Calculated properties

In3Al2P4As (R3m) by GGA-PBEsol => calculated minimum direct band gap 1.076 eV
K2GeCl6 (I4/m, #87) by HSE => calculated minimum direct band gap 3.349 eV
AgNCO (R-3, #148), at 4 GPa by DD-r2SCANH+SOC => calculated minimum direct band gap 5.404 eV
Mg3ZnSi2O8 (R-3m, #166) by GGA-PBEsol => calculated minimum direct band gap 3.655 eV
hexagonal La2O3 (P-3m1), +2% uniaxial strain along [1-100], other dimensions held by mTASK => calculated minimum direct band gap 5.857 eV [observed: La2O3 (C-form, Ia-3): optical gap 5.6 eV (film, onset of strong absorption, UV absorption edge)]
KNa2Sb (Fm-3m, #225), biaxially strained by -0.8% in the (001) plane by GLLB-SC => calculated minimum direct band gap 2.555 eV [observed: KNa2Sb (cubic, Fm-3m): band gap 1.0 eV (p-type photocathode)]
Rb2Li2SeTe (P4mm, #99), at the lattice parameters of K2Li2SeTe by TPSSh => calculated minimum direct band gap 3.439 eV
hafnium diselenide (I-42d, #122) by SCAN+rVV10 => calculated minimum direct band gap 2.327 eV [observed: HfSe2 (1T, P-3m1): smallest direct gap 2.02 eV (reflectivity)]
BiTeS2 (C2, #5) by HISS => calculated minimum direct band gap 1.504 eV
InSbS3 (Cmc21) by HSE06+D3(BJ) => calculated minimum direct band gap 1.752 eV
Al4NAs2Sb (I-4, #82) by evGW0@r2SCAN => calculated minimum direct band gap 1.013 eV
B3NP2 (Imm2, #44), +3.6% [001] uniaxial strain, lateral dimensions fixed by evGW@r2SCAN => calculated minimum direct band gap 2.273 eV